| compound | symmetry | case | observed | functional | remark | result |
|---|---|---|---|---|---|---|
| cubic AgS₃ (silver sulfide) | No. 229 | - | - | PET-OMat-S (machine-learned potential) | - | shear modulus (Hill average) 28.70 GPa; Young's modulus (Hill average) 74.86 GPa; elastic constant C11 103.3 GPa; elastic constant C12 43.78 GPa; elastic constant C44 28.03 GPa; Poisson's ratio (Hill average) 0.304 |
| monoclinic Si₆C₅Ge | No. 8 | - | - | PET-OMat-S (machine-learned potential) | - | volume 11.9 Å³ per atom |
| monoclinic ZrTaSi₂ (zirconium tantalum silicide) | No. 11 | - | - | PBEsol | - | formation energy -0.74 eV per atom |
| SiGe | Cm | +2.4% biaxial strain in the (001) plane | - | SevenNet-0 (machine-learned potential) | - | energy relative to the unstrained cell 8.902 meV/atom; mean in-plane stress, positive in tension 2.656 GPa |
| rhombohedral CoAg intermetallic | No. 166 | under 12 GPa pressure | - | PBE | - | lattice constant a 2.655 Å; lattice constant c 13.24 Å; density 10.28 g/cm³; mean distance to the nearest neighbour 2.655 Å |
| rhombohedral PbSi₄C₅ | No. 160 | +0.5% axial strain in the [0001] direction | - | PBE | - | lattice constant a 3.217 Å; lattice constant c 40.17 Å; density 5.253 g/cm³; mean distance to the nearest neighbour 1.918 Å; shortest distance from Si to its first shell of neighbours 1.842 Å; longest distance from Si to its first shell of neighbours 1.959 Å |
| Hf2ZrNbO8 | Pmm2 | +0.75% biaxial strain in the (001) plane | - | revTPSS | doubtful | density of states within about 0.4 eV of the Fermi level 0.251 states/eV per atom |
| cubic AlGa₃Sb₄ (aluminum gallium antimonide) | No. 215 | - | - | MACE-MPA-0+D3(BJ) (machine-learned potential) | - | volume 28.8 Å³ per atom |
| trigonal SbBP₂ | No. 156 | - | - | PBEsol+D3(BJ) | - | density of states within about 0.4 eV of the Fermi level 0.223 states/eV per atom |
| FeSb₃ skutterudite | - | lattice fixed to that of RhSb₃ | - | optB86b-vdW | - | density of states within about 0.4 eV of the Fermi level 0.766 states/eV per atom; spin polarisation near the Fermi level -65.77 %; largest spin moment on one atom 1.009 μB |
| β-MnSe | - | - | - | r2SCAN | not the ground state | largest spin moment on one atom 4.492 μB |
| tetragonal NbZr₃O₈ (niobium zirconium oxide) | No. 139 | - | - | MACE-MPA-0 (machine-learned potential) | - | elastic constant C44 45.78 GPa; Poisson's ratio (Hill average) 0.333; longitudinal speed of sound in a polycrystal 7.637 km/s; transverse speed of sound in a polycrystal 3.823 km/s; elastic Debye temperature 570.8 K |
| Heusler AuCuZn₂ | No. 225 | uniaxial ε_[111] = +2%, ε_⊥ = 0 | - | r²SCAN+D3(BJ) | - | density of states within about 0.2 eV of the Fermi level 0.237 states/eV per atom; mean Fermi velocity 14.08 10⁵ m/s |
| orthorhombic BaSrZr₂O₆ (barium strontium zirconium oxide) | No. 38 | +4.5% (001) biaxial strain | - | HSE06@PBE | - | calculated smallest direct gap 4.861 eV |
| MnFeCoNi | Pmm2 | -0.8% biaxial strain in the (001) plane | - | PBEsol | - | longest distance from Co to its first shell of neighbours 2.490 Å; strain normal to the (001) plane 0.477 % |
| Ti2CdPb | I4/mmm | - | - | PET-OMAD-S (machine-learned potential) | - | bulk modulus 96 GPa |
| rhodochrosite (MnCO₃) | No. 167 | - | volume = 10.29 Å³/atom (295 K, diffraction) | MACE-MPA-0 (machine-learned potential) | - | volume 11.0 Å³ per atom |
| orthorhombic Mg₂TlAlCl₈ (magnesium thallium aluminum chloride) | No. 65 | under 2 GPa pressure | - | PBEsol | doubtful | hole mass (harmonic mean over directions) 0.578 m_e |
| WReS₄ (tungsten rhenium sulfide) | - | two-dimensional structure | - | PW91 | - | density of states within about 0.2 eV of the Fermi level 0.538 states/eV per atom |
| hexagonal In₂GaAlO₆ (indium gallium aluminum oxide) | No. 187 | biaxially strained by -2.25% in the (0001) plane, cell otherwise fixed | - | PBE0@PBE | - | calculated band gap 4.26 eV |
| Al2SbAs | F-43m | - | - | LDA | - | electron effective mass 0.09 electron masses |
| MgNi3C2 | P6422 | - | - | PBE | - | formation energy 0.24 eV per atom |
| rhombohedral Fe₂Co₂Ni intermetallic | No. 160 | - | - | PBEsol | - | density of states within about 0.2 eV of the Fermi level 1.080 states/eV per atom; spin polarisation near the Fermi level -39.28 %; largest spin moment on one atom 2.426 μB |
| orthorhombic TiMo intermetallic | No. 65 | - | - | LDA | doubtful: it includes the strain energy of another functional's geometry | formation energy -0.09 eV per atom |